{"compound": "YTaO4 (yttrium orthotantalate)", "space_group": "P-4m2, no. 115", "method": "GW (G0W0 from PBE)", "calculated band gap Eg [eV]": 3.7, "measured": "YTaO4 (phase not stated): optical gap = 5.2 eV (luminescence excitation spectrum)"}
{"compound": "rubidium lanthanum copper oxide (RbLaCuO3)", "space_group": "Imm2, no. 44", "system": "P = 4 GPa", "method": "revTPSS", "calculated band gap Eg [eV]": 0.0}
{"compound": "Sc2Ge2Te5", "space_group": "P-3m1, no. 164", "system": "uniaxial [0001] strain of -3.6%", "method": "HSE06 hybrid DFT", "calculated band gap Eg [eV]": 0.9}
{"compound": "PdNi", "space_group": "R-3m", "method": "DFT (PBEsol)", "calculated band gap Eg [eV]": 0.0}
{"compound": "scandium gallium aluminum nitride (ScGaAlN3)", "space_group": "Imm2, no. 44", "system": "under biaxial strain of +2% in the (001) plane", "method": "GW (G0W0 from PBEsol)", "calculated band gap Eg [eV]": 3.1}
{"compound": "indium niobium carbide (InNbC2)", "space_group": "P6_3mc, no. 186", "system": "under biaxial strain of +1.2% in the (11-20) plane", "method": "HSE06@PBE", "calculated band gap Eg [eV]": 1.2}
{"compound": "SnO2 (stannic oxide)", "space_group": "Fd-3m, no. 227", "method": "GW (G0W0 from PBE)", "calculated band gap Eg [eV]": 4.0, "measured": "SnO2 (phase not stated): band gap = 3.6 eV (bulk, approximate)"}
{"compound": "ordered Mg0.75Zn0.25O", "space_group": "R-3m, no. 166", "system": "under biaxial strain of -3% in the (0001) plane", "method": "DFT (PBEsol)", "calculated band gap Eg [eV]": 3.3}
{"compound": "NiO2 (nickel(IV) oxide)", "system": "freestanding sheet, biaxially strained in plane by +3%", "method": "DFT (PBEsol)", "calculated band gap Eg [eV]": 1.1}
{"compound": "spinel magnesium scandium selenide", "method": "PW91", "calculated band gap Eg [eV]": 1.1, "measured": "band gap = 2.3 eV (powder, optical absorption)"}
{"compound": "ZnPbSSe", "space_group": "P3m1, no. 156", "method": "GLLB-SC", "calculated band gap Eg [eV]": 0.6}
{"compound": "MoSeTe", "system": "freestanding sheet, biaxially strained in plane by -1.2%", "method": "HSE06@PBE", "calculated band gap Eg [eV]": 1.8}
{"compound": "thallium manganese cobalt bromide (Tl2MnCoBr6)", "space_group": "P-3m1, no. 164", "system": "under biaxial strain of +2.25% in the (0001) plane", "method": "DFT (PBEsol)", "calculated band gap Eg [eV]": 0.0}
{"compound": "lithium tantalum niobium oxide (Li2TaNbO6)", "space_group": "R-3, no. 148", "system": "P = 9 GPa", "method": "DFT (PBEsol)", "calculated band gap Eg [eV]": 2.8}
{"compound": "Cd2ZnF6", "space_group": "Immm", "method": "HSE06@PBE", "calculated band gap Eg [eV]": 5.2}
{"compound": "wurtzite MgTe", "space_group": "P63mc", "system": "+3% biaxial strain in the (10-10) plane", "method": "HSE06@PBE", "calculated band gap Eg [eV]": 2.8, "measured": "unstrained MgTe (β, wurtzite, P63mc): band gap = 3.49 eV (direct)"}
{"compound": "strontium lead hafnium oxide (SrPbHf2O6)", "space_group": "P4/mmm, no. 123", "method": "B3LYP", "calculated band gap Eg [eV]": 4.9}
{"compound": "tetragonal BaTiO3", "space_group": "P4mm", "system": "+2.4% uniaxial strain along [110]", "method": "GW (G0W0 from PBE)", "calculated band gap Eg [eV]": 3.2, "measured": "unstrained BaTiO3 (tetragonal, P4mm): band gap = 3.2 eV"}
{"compound": "WSeTe", "system": "sheet", "method": "DFT (PBE)", "calculated band gap Eg [eV]": 0.0}
{"compound": "CdIn2Se4 (cadmium indium selenide)", "space_group": "Aem2, no. 39", "method": "DFT (PBEsol)", "calculated band gap Eg [eV]": 0.6, "measured": "CdIn2Se4 (P-42m): band gap = 1.55 eV (photocurrent spectral response in a photoelectrochemical cell)"}
{"compound": "magnesium tin oxide (MgSnO2)", "space_group": "P4mm, no. 99", "method": "HSE06@PBE", "calculated band gap Eg [eV]": 2.3}
{"compound": "TaVCN", "space_group": "Pmm2", "system": "+0.75% uniaxial strain along [100]", "method": "DFT (PBE)", "calculated band gap Eg [eV]": 0.0}
{"compound": "CdMgHF3", "space_group": "Cmcm, no. 63", "system": "same cell size and shape as MgZnHF3", "method": "DFT (PBEsol)", "calculated band gap Eg [eV]": 4.8}
{"compound": "copper indium tin oxide (CuIn2SnO6)", "space_group": "P-6m2, no. 187", "system": "under biaxial strain of -0.5% in the (0001) plane", "method": "DFT (PBEsol)", "calculated band gap Eg [eV]": 0.0}
{"compound": "zinc-blende gallium(III) phosphide", "system": "uniaxial [110] strain of +2%", "method": "PW91", "calculated band gap Eg [eV]": 1.4, "measured": "GaP (F-43m): band gap = 2.24 eV (p-type)"}
{"compound": "Pb2TiSnO6", "space_group": "P4/mmm", "system": "on the lattice of Ca2TiSnO6", "method": "r2SCAN meta-GGA", "calculated band gap Eg [eV]": 2.1}
{"compound": "CdSe (cadmium(II) selenide)", "space_group": "P6_3/mmc, no. 194", "method": "DFT (PBE)", "remark": "doubtful: so small a gap may close between the k-points", "calculated band gap Eg [eV]": 0.0, "measured": "CdSe (phase not stated): band gap = 1.74 eV (bulk, direct)"}
{"compound": "cristobalite-like boron orthophosphate", "method": "HSE06@PBE", "calculated band gap Eg [eV]": 9.3}
{"compound": "MoWS3Se", "space_group": "P3m1, no. 156", "method": "GW (G0W0 from PBE)", "remark": "doubtful", "calculated band gap Eg [eV]": 1.4}
{"compound": "GaIn3Se2S2", "space_group": "P3m1, no. 156", "method": "PBE0@PBE", "calculated band gap Eg [eV]": 1.7}
{"compound": "niobium tantalum carbide (NbTa2C3)", "space_group": "P-3m1, no. 164", "method": "DFT (PBEsol)", "calculated band gap Eg [eV]": 0.0}
{"compound": "wurtzite zinc telluride", "space_group": "P6_3mc, no. 186", "method": "DFT (PBE)", "calculated band gap Eg [eV]": 1.1, "measured": "ZnTe (P63mc): band gap = 2.3 eV (nanostructure, micro-photoluminescence of single nanowires at room temperature)"}